Computed values

| Compound | Symmetry | System | Functional | Remark | Result | observed |
|---|---|---|---|---|---|---|
| monoclinic Pt₆Ru₂Cr | C2/m | - | DFT-LDA | not the ground state | magnetic moment 0.1 μB per atom | - |
| Cs4K2SbP | P-6m2 | - | PBEsol+D3(BJ) | - | atomic volume 41 Å³/atom | - |
| Ba2Sr2Se3Te | I4/mmm | at 4 GPa | HSE06 hybrid DFT | - | electron band mass 0.36 mₑ | - |
| MoO2 | C2/m | - | DFT (PBEsol) | - | atomic volume 12 Å³/atom | MoO2 (P21/c): volume = 10.83 Å³/atom (diffraction) |
| cubic GaVF₃ | Pm3̄m | (001)-plane biaxial strain: +1% | r2SCAN meta-GGA | - | atomic volume 14 Å³/atom | - |
| hexagonal Al₄CoU | P6̄2m | - | DFT-LDA | - | computed Eg 0.0 eV | - |
| orthorhombic Fe₂Ni₃Co₅ | Amm2 | lattice fixed to that of Co₅Ni₃Pt₂ | r2SCAN meta-GGA | - | electronic density of states near the Fermi level (within about 0.2 eV) 0.902 states/eV per atom; spin polarization near the Fermi level -71.14 %; max. atomic spin moment ms 2.967 Bohr magnetons | - |
| Pt4Cu3 | R3 | - | HSE06 hybrid DFT | - | electronic density of states near the Fermi level (within about 0.2 eV) 0.414 states/eV per atom | - |
| rhombohedral AlSCl | R3m | -0.8% [112̄0] uniaxial strain | HSE06+D3 | - | computed Eg 4.8 eV | - |
| monoclinic AuAgK₂Te₂ | C2/m | - | DFT-LDA | - | atomic volume 31 Å³/atom | - |
| L10 NiFe | - | +1.2% [001] uniaxial strain | DFT (PBEsol) | - | electronic density of states near the Fermi level (within about 0.2 eV) 0.634 states/eV per atom; ⟨vF⟩ 4.486 10⁵ m/s; spin polarization near the Fermi level -31.79 %; max. atomic spin moment ms 2.549 Bohr magnetons; strain energy Es 0.966 meV atom⁻¹; tension-positive uniaxial stress 2.436 GPa | unstrained NiFe (alloy, Fm-3m): ordered moment = 2.6 μB (for Fe, neutron diffuse scattering) |
| trigonal SnLaSbO₆ | P3̄1c | - | TM | - | atomic volume 14 Å³/atom | - |
| tetragonal CuRuMo | I4mm | - | HSE06 hybrid DFT | doubtful: it includes the strain energy of another functional's geometry | ΔHf 0.2 eV atom⁻¹ | - |
| Sc3Ni4Zn2 | C2/m | - | vdW-DF2 | doubtful: it includes the strain energy of another functional's geometry | ΔHf -0.5 eV atom⁻¹ | - |
| monoclinic CaO₄ | P2/m | - | r²SCAN-L | - | electronic density of states near the Fermi level (within about 0.2 eV) 0.947 states/eV per atom | - |
| trigonal GaAlN₂ | P3m1 | -1.2% [112̄0] uniaxial strain | DFT (PBEsol) | - | electron band mass 0.24 mₑ | - |